Compound; Symmetry; System; Theory; Remark; Result; experimental value
TiCoSn; F-43m; -; DFT (PBE); -; "local spin moment on Ti 0.26 μ_B; local spin moment on Co 0.35 μ_B"; -
KInSe2; C2/c, #15; r2SCAN+rVV10 optimized structure; mTASK; -; calculated lowest direct bandgap 3.48 eV; KInSe2 (C2/c): optical gap 2.71 eV (at an unstated temperature, from a Tauc plot of absorption, on a film)
rubidium tetrachlorocuprate; Cmce, #64; -; AM05; -; calculated lowest direct bandgap 1.03 eV; -
B2 YMg; Pm-3m; -; r²SCANh; -; "polycrystalline shear modulus G 27.2 GPa; E_iso 67.9 GPa; ν (polycrystalline) 0.248; elastic stiffness coefficient c11 61.4 GPa; elastic stiffness coefficient c12 36.6 GPa; elastic stiffness coefficient c13 36.6 GPa"; shear modulus 26.8 GPa (Voigt average from measured stiffnesses), C11 53.3 GPa, C12 36.4 GPa
Nd4InSbS9; P43212, #96; -; r²SCAN+rVV10; -; "cell parameter a 10.135 Å; unit-cell parameter c 27.936 Å"; a = 10.072, c = 27.829 Å (293 K, diffraction)
CaV2O6; C2/m; -; r²SCAN+D3; -; static dielectric constant 11.6; static permittivity 10.2 (ceramic, microwave frequency)
rock salt zirconium nitride; -; -; r²SCAN+D4; -; average volume per atom 12.0 Å^3/atom; volume 11.99 Å³/atom (diffraction)
alpha-Bi2O3; P21/c; -; SCAN; -; E_form -1.13 eV/atom; formation enthalpy -577 kJ/mol (298 K)
lanthanum magnesium titanate; P21/c, #14; -; r2SCAN meta-GGA; of the electrons alone, at long wavelengths; double refraction 0.0323; -
orthorhombic YTiO3; -; -; r²SCAN+D3; -; "elastic stiffness coefficient c33 300 GPa; elastic stiffness coefficient c44 77.6 GPa; elastic stiffness coefficient c66 102 GPa"; -
strontium hydroxide; Pnma, #62; -; DFT (PBEsol); -; E_form -1.91 eV/atom; formation enthalpy -959 kJ/mol (298 K)
Pd2In3; P-3m1, #164; -; vdW-DF-cx; -; E_form -0.47 eV/atom; formation enthalpy -285 kJ/mol (300 K, high-temperature direct drop calorimetry)